Simulation summary

Experiment gives TiAl (P4/mmm) a formation enthalpy of -80.2 kJ/mol. According to AM05, B2 TiAl in Pm-3m has an energy of formation of -0.3 eV per atom.
At the PET-MAD-S 1.6 (machine-learned potential) level, GeSi5N8 in #6 (+3% equibiaxial strain in (010), other strain components zero) shows an energy relative to the unstrained cell of 32.56 meV/atom and a mean in-plane stress, positive in tension of 15.31 GPa.
At the GGA-PBE level, InAlN2O8 in C2 shows a density of 3.530 g/cm³, a mean distance to the nearest neighbour of 1.474 Å, a lattice constant a of 6.096 Å, a lattice constant b of 6.610 Å, a lattice constant c of 6.954 Å and a β of the conventional cell of 90.72 °.
At the SevenNet-l3i5 (machine-learned potential) level, lanthanum scandium aluminum oxide (LaScAl2O6) in #155 shows a volume of 10 Å³ per atom.
At the MS2 level, indium metal in #221 shows a density of states within about 0.2 eV of the Fermi level of 0.523 states/eV per atom and a mean Fermi velocity of 13.58 10⁵ m/s.
At the DFT-LDA level, TiS in P63/mmc (+1.6% uniaxial strain along [0001], other dimensions held) shows a theoretical band gap of 0.0 eV.
According to GGA-PBE, Li4NCl in #166 has a volume of 13 Å³ per atom.
According to DFT-LDA, intermetallic MnFe2 in #12 (uniaxial strain ∥ [001]: +2.4%) has a density of states within about 0.4 eV of the Fermi level of 1.103 states/eV per atom and a largest spin moment on one atom of 1.919 μB.
At the GGA-PBEsol level, Co2GeSi in P21 (-1.2% uniaxial strain along [001]) shows an energy relative to the unstrained cell of 1.315 meV/atom and a uniaxial stress, positive in tension of -3.164 GPa.
According to PET-OMAD-S+D3(BJ) (machine-learned potential), SnSi4C5 in #156 (uniaxial strain ∥ [11-20]: +4.5%) has a volume of 12 Å³ per atom.
At the GW (G0W0@LDA) level, CaBe2CS in #156 shows a theoretical band gap of 2.2 eV.
At the WC level, SiSn in P3m1 shows a volume of 27 Å³ per atom.
At the DFT-LDA level, scandium gallium aluminum oxide (Sc2GaAlO6) in #146 ((0001) in-plane biaxial strain of +1.5%) (remark: doubtful) shows a hole mass (harmonic mean over directions) of 1.145 m_e.
At the DFT-LDA level, B2NP in #187 (at p = 2 GPa) shows a theoretical band gap of 0.3 eV.
In the lab, Au (Fm-3m) shows a bulk modulus of 167 GPa. According to revTPSS, face-centered cubic gold has a bulk modulus of 176 GPa.
According to rev-vdW-DF2, Sb4NI in #156 has an energy of formation of 0.2 eV per atom.
At the SCAN level, tantalum vanadium nitride (TaVN2) in #38 ((001) in-plane biaxial strain of -0.8%) shows a density of states within about 0.2 eV of the Fermi level of 0.082 states/eV per atom.
At the r²SCAN level, gallium vanadium telluride (GaVTe4) in #187 (using the AlVTe4 cell parameters) shows a density of states within about 0.2 eV of the Fermi level of 0.567 states/eV per atom, a spin polarisation near the Fermi level of 12.29 % and a largest spin moment on one atom of 1.363 μB.
At the rev-vdW-DF2 level, PdTi3Ge2Si2 in Pm (remark: doubtful: it includes the strain energy of another functional's geometry) shows an energy of formation of -0.4 eV per atom.
According to SevenNet-l3i5 (machine-learned potential), strontium scandium niobium oxide (Sr4ScNbO8) in #12 has a lowest optical phonon at the zone centre (negative if imaginary) of -92.65 cm⁻¹.
According to MACE-MPA-0 (machine-learned potential), intermetallic Ag5CuSn2 in #25 (-4.5% strain along [100], no Poisson relaxation) has an energy relative to the unstrained cell of 14.09 meV/atom and a uniaxial stress, positive in tension of -5.992 GPa.
According to HSE06@PBE, B6N5P in #146 ((0001) in-plane biaxial strain of -1.2%) has a theoretical smallest direct gap of 4.981 eV.
At the DFT-LDA level, In2NP in #187 shows a volume of 23 Å³ per atom.
At the GGA-PBE level, TaOsInZn in P4mm (at 8 GPa) shows a theoretical band gap of 0.0 eV.